Compound & Space group & Case & Method & V/N [Å³/atom] & observed \\
\hline
MgO & Fm-3m & -1.5% biaxial strain in the (111) plane & r2SCAN meta-GGA & 9 & unstrained MgO (Fm-3m): volume 9.35 Å³/atom (300 K, diffraction) \\